When orthorhombic Ni2BaP4 is calculated with r2SCAN (remark: without LO-TO splitting), the top zone-centre optical mode is 457 cm^-1.

We ran r2SCAN on Zn2SnSiN4 [Pmn21] (remark: without LO-TO splitting) and found that its top zone-centre optical mode is 832 cm^-1.

When C6H12MnO14P2 [P-1, no. 2] is calculated with r2SCAN+U+rVV10 (remark: without LO-TO splitting), the top zone-centre optical mode is 3642 cm^-1.

We ran r2SCAN+U on CrLiP2O7 [P2_1, no. 4] (remark: without LO-TO splitting) and found that its top zone-centre optical mode is 1221 cm^-1.

When SnHf2F11 [Ibam, no. 72] is calculated with r2SCAN (remark: has imaginary modes; without LO-TO splitting), the top zone-centre optical mode is 672 cm^-1.

When CoLaO3 (R-3c) is measured, the highest zone-centre phonon is 677 cm⁻¹ (Raman). We ran r2SCAN+U on rhombohedral perovskite CoLaO3 (remark: without LO-TO splitting) and found that its top zone-centre optical mode is 686 cm^-1.

When Nb6FeBa8O24 [C2/m, no. 12] is calculated with r2SCAN+U (remark: has imaginary modes; without LO-TO splitting), the top zone-centre optical mode is 851 cm^-1.

When Nb2LaRb2O7Cl [P4/mmm, no. 123] is calculated with r2SCAN (remark: without LO-TO splitting), the top zone-centre optical mode is 930 cm^-1.

We ran r2SCAN+U on iron cordierite Al4Fe2Si5O18 (remark: has imaginary modes; without LO-TO splitting) and found that its top zone-centre optical mode is 1187 cm^-1.

We ran r2SCAN on ScO2 [C2/m, no. 12] (remark: without LO-TO splitting) and found that its top zone-centre optical mode is 963 cm^-1.

When double perovskite MgLaNaTeO6 is calculated with r2SCAN (remark: has imaginary modes; without LO-TO splitting), the top zone-centre optical mode is 811 cm^-1.

We ran r2SCAN on In2Zn4O7 [P6_3/mmc, no. 194] (remark: without LO-TO splitting) and found that its top zone-centre optical mode is 736 cm^-1.

We ran r2SCAN on ScLaF6 [Fm-3m, no. 225] (remark: without LO-TO splitting) and found that its top zone-centre optical mode is 593 cm^-1.

When filled skutterudite Fe4LaAs12 is calculated with r2SCAN (remark: has imaginary modes; without LO-TO splitting), the top zone-centre optical mode is 304 cm^-1.

We ran r2SCAN on InRhLa [P-62m, no. 189] (remark: without LO-TO splitting) and found that its top zone-centre optical mode is 169 cm^-1.

When CoGeOS [P2_1/m, no. 11] is calculated with r2SCAN+rVV10 (remark: has imaginary modes; without LO-TO splitting), the top zone-centre optical mode is 610 cm^-1.

When ZnCd2Hg2Se5 [I-4m2, no. 119] is calculated with r2SCAN+rVV10 (remark: without LO-TO splitting), the top zone-centre optical mode is 207 cm^-1.

When OsZr [Pm-3m, no. 221] is calculated with r2SCAN (remark: without LO-TO splitting), the top zone-centre optical mode is 183 cm^-1.

When ScAuBaS3 [P2_1/m, no. 11] is calculated with r2SCAN (remark: has imaginary modes; without LO-TO splitting), the top zone-centre optical mode is 299 cm^-1.

When In2MgTe4 [P-42m, no. 111] is calculated with r2SCAN+rVV10 (remark: without LO-TO splitting), the top zone-centre optical mode is 266 cm^-1.

When Ca3AsP [P21/c] is calculated with r2SCAN+rVV10 (remark: without LO-TO splitting), the top zone-centre optical mode is 301 cm^-1.

When MgGeP2O8 [C2/m, no. 12] is calculated with r2SCAN (remark: without LO-TO splitting), the top zone-centre optical mode is 1250 cm^-1.

When LuLaO3 [R-3c, no. 167] is calculated with r2SCAN (remark: has imaginary modes; without LO-TO splitting), the top zone-centre optical mode is 663 cm^-1.

When Ru3W [Pmmn, no. 59] is calculated with r2SCAN (remark: without LO-TO splitting), the top zone-centre optical mode is 236 cm^-1.

We ran r2SCAN+rVV10 on SnAg2SiTe4 [Fmm2, no. 42] (remark: without LO-TO splitting) and found that its top zone-centre optical mode is 355 cm^-1.

We ran r2SCAN on SnCu2BaS4 [C2, no. 5] (remark: without LO-TO splitting) and found that its top zone-centre optical mode is 372 cm^-1.

When Li2B6O9F2 [Cc] is calculated with r2SCAN (remark: without LO-TO splitting), the top zone-centre optical mode is 1567 cm^-1.

When CoNiAgF6 [C2/c, no. 15] is calculated with r2SCAN+U (remark: without LO-TO splitting), the top zone-centre optical mode is 485 cm^-1.

We ran r2SCAN on Zn2GeF6 [P-31m, no. 162] (remark: has imaginary modes; without LO-TO splitting) and found that its top zone-centre optical mode is 443 cm^-1.

We ran r2SCAN on Rb2SnI6O18 [R-3, no. 148] (remark: without LO-TO splitting) and found that its top zone-centre optical mode is 823 cm^-1.

When Ge5Te4Se [C2/m] is calculated with r2SCAN+rVV10 (remark: has imaginary modes; without LO-TO splitting), the top zone-centre optical mode is 153 cm^-1.

We ran r2SCAN on Sr4N2F5 [Immm] (remark: has imaginary modes; without LO-TO splitting) and found that its top zone-centre optical mode is 1230 cm^-1.